Calculated properties

Formula & Symmetry & Functional & Atomic volume [Å3/atom] & experiment \\
\hline
tetragonal P3BrCl14 & I4/m & r²SCAN+D4 & 26 & - \\
orthorhombic K4P2O7 & Amm2 & r²SCAN & 17 & - \\
trigonal Al2CaSbSe4 & P-3m1 & r²SCAN+rVV10 & 27 & - \\
(Se8)(SCl2)2 & P1 & r²SCAN+rVV10 & 28 & - \\
orthorhombic W4TaC5 & Amm2 & r²SCAN+rVV10 & 11 & - \\
hexagonal Rh5Sm & P6/mmm & GGA-PBE & 17 & - \\
paramontroseite VO2 & - & GGA-PBE & 11 & volume 11.21 Å³/atom (diffraction) \\
rhombohedral In2ZnS4 & R3m & HSEsol & 22 & volume 22.65 Å³/atom (diffraction) \\
orthorhombic NiCoV & Imm2 & r²SCAN & 11 & - \\
rhombohedral TaFeNi2O6 & R3 & r²SCAN+U & 10 & - \\
La5CuS4 & Cm & r²SCAN & 26 & - \\
rhombohedral MnNaBr3 & R3c & r²SCAN+U+rVV10 & 27 & - \\